* MgCdZn4Te6 (space group P3m1): DFT-PBEsol lattice constant a 4.364 Å, lattice constant c 21.71 Å, density 5.398 g/cm³, mean distance to the nearest neighbour 2.657 Å
* TaVP2O10 (space group P4mm), at p = 6 GPa: DFT-HSE06 lattice constant a 6.227 Å, lattice constant c 3.997 Å, density 4.863 g/cm³, mean distance to the nearest neighbour 1.562 Å, shortest distance from O to its first shell of neighbours 1.507 Å, longest distance from O to its first shell of neighbours 1.799 Å
* V2GaC (space group R-3m): DFT-r2SCAN lattice constant a 2.920 Å, lattice constant c 19.36 Å, density 6.399 g/cm³, mean distance to the nearest neighbour 2.185 Å [lab value: V2GaC (P63/mmc): density = 6.39 g/cm³ (theoretical density from lattice parameters)]
* Cd3Hg2S4Se (space group I-4m2): DFT-HSE06 lattice constant a 4.211 Å, lattice constant c 29.80 Å, density 5.943 g/cm³, mean distance to the nearest neighbour 2.570 Å
* EuSrTi2O6 (space group I-42m), at 2 GPa: DFT-PBEsol lattice constant a 5.435 Å, lattice constant c 7.820 Å, density 6.200 g/cm³, mean distance to the nearest neighbour 2.066 Å, shortest distance from Sr to its first shell of neighbours 2.558 Å, longest distance from Sr to its first shell of neighbours 2.949 Å
* C6H4FNO2 (space group P-1), at p = 1.5 GPa: HSE06+D3 lattice constant a 3.588 Å, lattice constant b 5.484 Å, lattice constant c 13.63 Å, density 1.782 g/cm³, mean distance to the nearest neighbour 1.165 Å, mean distance from the F site to its first shell of neighbours 1.344 Å
* KAuS2 (space group Cmcm): DFT-HSE06 lattice constant a 5.409 Å, lattice constant b 13.67 Å, lattice constant c 6.958 Å, density 3.875 g/cm³, mean distance to the nearest neighbour 2.582 Å
* Lu6O3N2 (space group C2/m), -0.75% isotropic strain within the (100) plane: DFT-r2SCAN lattice constant a 5.794 Å, lattice constant b 9.907 Å, lattice constant c 5.723 Å, density 12.05 g/cm³, mean distance to the nearest neighbour 2.300 Å, shortest distance from Lu to its first shell of neighbours 2.282 Å
* potassium monouranate (space group Cmmm): DFT-r2SCAN lattice constant a 7.934 Å, lattice constant b 10.66 Å, lattice constant c 3.532 Å, density 4.226 g/cm³, mean distance to the nearest neighbour 2.239 Å
* Fe2PtPd4Ni5 (space group Pm), +0.75% isotropic strain within the (001) plane: DFT-PBEsol lattice constant a 5.303 Å, lattice constant b 3.639 Å, lattice constant c 8.246 Å, density 11.27 g/cm³, mean distance to the nearest neighbour 2.525 Å, shortest distance from Pd to its first shell of neighbours 2.555 Å
* K2SrZn2Se3S (space group P1): DFT-HSE06 lattice constant a 4.163 Å, lattice constant b 8.382 Å, lattice constant c 8.443 Å, density 3.643 g/cm³, mean distance to the nearest neighbour 2.709 Å
* MnGaGe (space group P4/nmm), -1% isotropic strain within the (001) plane: DFT-PBEsol lattice constant a 3.853 Å, lattice constant c 5.795 Å, density 7.616 g/cm³, mean distance to the nearest neighbour 2.495 Å, shortest distance from Mn to its first shell of neighbours 2.503 Å, longest distance from Mn to its first shell of neighbours 2.724 Å [lab value: unstrained MnGaGe (Cu2Sb type, P4/nmm): a = 3.963, c = 5.895 Å]
* ZnGaNO (space group Pca21), -3% uniaxial strain along [100]: DFT-r2SCAN lattice constant a 5.406 Å, lattice constant b 6.507 Å, lattice constant c 5.244 Å, density 5.946 g/cm³, mean distance to the nearest neighbour 1.928 Å, shortest distance from Ga to its first shell of neighbours 1.908 Å
* PdNb2S6 (space group C2/m), +1.2% isotropic strain within the (010) plane: r2SCAN+D3(BJ) lattice constant a 11.95 Å, lattice constant b 3.267 Å, lattice constant c 10.06 Å, density 4.545 g/cm³, mean distance to the nearest neighbour 2.405 Å, shortest distance from Pd to its first shell of neighbours 2.336 Å
* In5N2Sb3 (space group Imm2), at p = 2 GPa: DFT-r2SCAN lattice constant a 3.377 Å, lattice constant b 24.41 Å, lattice constant c 5.549 Å, density 7.025 g/cm³, mean distance to the nearest neighbour 2.465 Å, shortest distance from In to its first shell of neighbours 2.114 Å
* C4H3BrN2 (space group P21/c): r2SCAN+D3(BJ) lattice constant a 6.100 Å, lattice constant b 12.53 Å, lattice constant c 7.040 Å, density 2.177 g/cm³, mean distance to the nearest neighbour 1.245 Å, β of the conventional cell 115.6 ° [lab value: a = 6.137 Å (single crystal, 193 K, single-crystal X-ray diffraction, on the paper's own axes)]